Computed values

At the vdW-DF-cx level, YSnGe in Cmcm (remark: doubtful: it includes the strain energy of another functional's geometry) shows a formation enthalpy of -0.6 eV atom⁻¹.
According to PET-OMat-S+D3(BJ) (machine-learned potential), GaAl2N3 in C222 (at 5 GPa) has an average volume per atom of 11 Å³/atom.
According to DFT-PBEsol, A15 Mo3Pt in Pm-3n (-2.4% uniaxial strain along [111]) has an average volume per atom of 15 Å³/atom. Measurements on unstrained Mo3Pt (Pm-3n) find a volume of 15.50 Å³/atom (diffraction).
At the SevenNet-l3i5 (machine-learned potential) level, Mg3Ag4In in R-3m (+0.5% biaxial strain in the (0001) plane) shows an E(ε) − E(0) of 0.260 meV per atom and a direction-averaged in-plane stress σip (positive for tension) of 0.430 GPa.